Formula, Symmetry, Case, Method, Remark, Result, lab value
Cs2NiRhS4, P2/c, "-3% uniaxial strain along [010], other dimensions held", PBEsol+DMFT, -, largest lasting moment of a d shell in the paramagnet 0.649 μB; largest instantaneous moment of a d shell 1.217 μB; mass enhancement of the quasiparticles 1.817, -
hexagonal CaPdP, No. 194, +1% (10-10) biaxial strain, DFT-r2SCAN, -, lattice constant c 8.468 Å; density 4.859 g/cm³; mean distance to the nearest neighbour 2.608 Å; shortest distance from Ca to its first shell of neighbours 3.138 Å; longest distance from Ca to its first shell of neighbours 3.173 Å; strain normal to the (10-10) plane -0.693 %, -
trigonal Ga3AlTeSe3, No. 156, external pressure of 3 GPa, r2SCAN+D3(BJ), -, theoretical smallest direct gap 1.072 eV, -
cubic Ni2GeS4, No. 227, +3% (001) biaxial strain, r2SCAN+SOC, -, "density of states within about 0.4 eV of the Fermi level 0.692 states/eV per atom; mean in-plane stress, positive in tension 1.878 GPa", -
orthorhombic CuCo5, No. 65, +1.5% (100) biaxial strain, DFT-PBEsol, -, volume 10.7 Å³/atom, -
monoclinic Cd2Zn4S2TeSe3, No. 8, +1% uniaxial strain parallel to [001], DFT-r2SCAN, -, volume 24.6 Å³/atom, -
trigonal Mg3Cd2ZnSe6, No. 156, -, DFT-PBEsol, -, mean electron mass 0.12 m_e, -
monoclinic Sr4Ga2Ge2BiAs, No. 6, -, mBEEF, doubtful: it includes the strain energy of another functional's geometry, energy of formation -0.62 eV/atom, -
Ga5Al3Te3Se5, P3m1, at 2 GPa, rev-vdW-DF2, -, mean electron mass 0.36 m_e, -
rhombohedral ordered Sc0.25Al0.75N, No. 160, -1.5% (11-20) biaxial strain, DD-r2SCANH, -, theoretical smallest direct gap 5.075 eV, -
rhombohedral Pb2Cd3Se3Te2, No. 160, same cell size and shape as Hg2Cd3Se3Te2, DFT-r2SCAN, -, mean distance to the nearest neighbour 2.696 Å; mean distance from the Pb site to its 4 nearest neighbours 2.905 Å, -
tetragonal Sc3ZrPd2, No. 123, -, DFT-PBEsol, -, volume 19.1 Å³/atom, -
orthorhombic Ba2IrCuCd4, No. 38, -, PET-MAD-S 1.6 (machine-learned potential), -, bulk modulus 38 GPa, -
cubic Mg6TiO8, No. 225, -, TM, -, energy of formation -2.89 eV/atom, -
BaPb2Ag3O6, C2/m, -, rSCAN, doubtful: it includes the strain energy of another functional's geometry, energy of formation -1.00 eV/atom, -
VS, Pnma, -, LDA (VWN), -, density of states within about 0.2 eV of the Fermi level 0.948 states/eV per atom, -
Cd4SSe2Te, P-4m2, -, MACE-MPA-0+D3(BJ) (machine-learned potential), -, elastic constant C44 19.74 GPa; Poisson's ratio (Hill average) 0.378; longitudinal speed of sound in a polycrystal 3.395 km/s; transverse speed of sound in a polycrystal 1.505 km/s; elastic Debye temperature 163.9 K, -
NiGeF4, C2/c, -, DFT-PBEsol, doubtful, hole mass (harmonic mean over directions) 4.602 m_e, -
monoclinic Al5S6, No. 12, -, DFT-PBEsol, -, volume 17.1 Å³/atom, -
CuHfN2, I41/amd, -, PET-MAD-S 1.6 (machine-learned potential), without LO-TO splitting, top optical phonon 657 cm-1, -
rhombohedral CdCr2VO6, No. 146, -, DFT-r2SCAN, -, net moment 0.70 μB/atom, -
orthorhombic LaGaO3 (lanthanum gallate), No. 74, -, DFT-r2SCAN, -, bulk modulus 186 GPa, LaGaO3 (Pnma): bulk modulus 165 GPa (second-order Birch-Murnaghan fit to published V-P data)
trigonal Bi2SiN2O2, No. 164, same cell size and shape as Bi2CN2O2, evGW0@r2SCAN, -, theoretical smallest direct gap 1.620 eV; median energy of the optical transitions 5.579 eV, -
cubic Rb2ZrBr6, No. 225, -, DFT-r2SCAN, -, volume 34.7 Å³/atom, -